First-principles data

- AlPSnS [P3m1]: DD-RSH-CAM theoretical electronic band gap 1.74 eV
- Ca2NiN2 [I4/mmm], shear strain of +3.6% between the [001] and [110] directions: HSEsol theoretical electronic band gap 2.35 eV
- CaV2O6 [C2/m], under uniaxial strain of -1.5% in the [010] direction: DD-r²SCANH theoretical electronic band gap 5.47 eV
- Ni3FeS4 [I-42m]: HISS theoretical electronic band gap 0.00 eV
- CsAgBr2I [I4/mmm]: PBEsol+D3(BJ) (remark: doubtful) theoretical electronic band gap 0.00 eV
- RbLaS2 [P6_3/mmc]: HSE06 theoretical electronic band gap 3.57 eV [observed: RbLaS2 (R-3m): band gap 3.84 eV (doped, band edge in photoluminescence excitation)]
- Ir6ZnAl5 [Cmmm]: HSE06 theoretical electronic band gap 0.00 eV
- YSc4InN6 [P3m1]: TPSSh theoretical electronic band gap 1.08 eV
- ordered Ba0.5Ca0.5HgBi2 [Imma]: HSE06 theoretical electronic band gap 0.00 eV
- C2H2N6O4 [P2_1/c], under 4 GPa: DD-PBE0 theoretical electronic band gap 6.20 eV
- MgHgZnSe3 [Imm2]: DD-r²SCANH theoretical electronic band gap 1.73 eV
- Sc2NiGaO6 [R3], at the lattice parameters of Sc2NiAlO6: PBEsol theoretical electronic band gap 0.00 eV
- Tl4SnSe8 [R3m], at the lattice parameters of In4SnSe8: HSE06 theoretical electronic band gap 0.00 eV
- CoCu2Al4 [C2/m], under biaxial strain of +2% in the (001) plane: HSE06 theoretical electronic band gap 0.00 eV
- C24H18N6 [P-1], at 1 GPa: r²SCAN+D3(BJ) theoretical electronic band gap 0.20 eV
- Cd2SnHg3Te6 [Cm]: WC theoretical electronic band gap 0.00 eV